| formula | space group | system | experimental value | functional | remark | ΔH_f [eV/atom] |
|---|---|---|---|---|---|---|
| monoclinic SnCo3W3GeSi2 | Pm | - | - | PET-OMat-S (machine-learned potential) | - | 0.0 |
| CsCl-type CuTi | - | - | CuTi (P4/nmm): formation enthalpy -22.25 kJ/mol (calorimetry) | LAK | - | 0.0 |
| AlB2-type YSi2 | - | - | - | DFT (PBE) | - | -0.5 |
| HfTiSe4 | P-3m1 | - | - | DFT-LDA | doubtful: it includes the strain energy of another functional's geometry | -1.2 |
| monoclinic MnIn2Ti3O9 | C2/m | - | - | PBE+U | - | -2.7 |
| LiFePO4 | I-4 | spins ferromagnetic | LiFePO4 (triphylite, Pnma): formation enthalpy -1616 kJ/mol (298 K) | DFT (PBEsol) | - | -1.9 |
| orthorhombic Tl2ClBr | Imma | - | - | PET-OMAD-S (machine-learned potential) | - | -0.9 |
| hexagonal Ni3Mn3SbP2 | P-6 | - | - | DFT (PBEsol) | doubtful: it includes the strain energy of another functional's geometry | -0.4 |
| tetragonal NbHfSr2O6 | P4/mmm | - | - | DFT (PBE) | - | -3.1 |
| orthorhombic GaB3N2As2 | Pmm2 | - | - | DFT-LDA | doubtful: it includes the strain energy of another functional's geometry | 0.1 |
| cubic InTi3N4 | Pm-3m | - | - | DFT (PBE) | doubtful | -0.9 |
| rhombohedral Hf5C4N | R-3m | - | - | r²SCAN+rVV10 | doubtful: it includes the strain energy of another functional's geometry | -1.4 |
| Zr4S2Se3Te3 | P3m1 | - | - | rVV10 | - | -1.1 |
| HfSnS2Se2 | - | 2D slab | - | r2SCAN meta-GGA | - | -1.0 |
| orthorhombic In2B2P3As | Pmm2 | - | - | PET-MAD-S 1.6 (machine-learned potential) | - | 0.0 |
| NaCl-type SnP | - | - | - | MACE-MPA-0 (machine-learned potential) | - | 0.0 |
| rhombohedral Ni2LaSi | R-3m | - | - | PW91 | - | -0.7 |
| Ti12In2TlSn | P-6m2 | - | - | MACE-MPA-0 (machine-learned potential) | - | -0.1 |
| tetragonal RuSrNO2 | P4/mmm | - | - | AM05 | doubtful | -1.4 |
| TiS | Fm-3m | - | TiS (NiAs type, P63/mmc): formation enthalpy -271.96 kJ/mol (298 K) | MACE-MPA-0 (machine-learned potential) | - | -1.2 |
| orthorhombic ZnTi3 | Pmm2 | - | - | DFT (PBEsol) | - | 0.0 |
| rhombohedral SbY3O6 | R3 | - | - | SevenNet-l3i5+D3(BJ) (machine-learned potential) | - | -3.0 |
| rhombohedral InSbSe2Te | R3m | - | - | PBE+D3(BJ) | - | -0.3 |
| monoclinic AlSc3N4 | C2/m | - | - | PET-OMAD-S+D3(BJ) (machine-learned potential) | - | -2.0 |